First-principles data

| formula | space group | case | functional | result | expt. |
|---|---|---|---|---|---|
| kesterite Cu$_2$ZnSnSe$_4$ | - | uniaxially strained by -2% along [110] | PBEsol | volume 22.5 Å³/atom | unstrained Cu2ZnSnSe4 (I-42m): volume 22.93 Å³/atom (diffraction) |
| C | #206 | ε$_{biax}$ = +2.4% in the (110) plane, all other strains zero | r2SCAN | calculated band gap 2.73 eV | unstrained C (phase not stated): band gap 5.48 eV (extrapolated to 0 K) |
| KCoO2 | Cmme | +3% biaxial strain in the (001) plane, other dimensions held | LDA | net moment 0.00 μB/atom | - |
| HfSnI$_8$ (hafnium tin iodide) | #3 | - | PBE+D3(BJ) | mean distance from the I site to its first shell of neighbours 2.887 Å | - |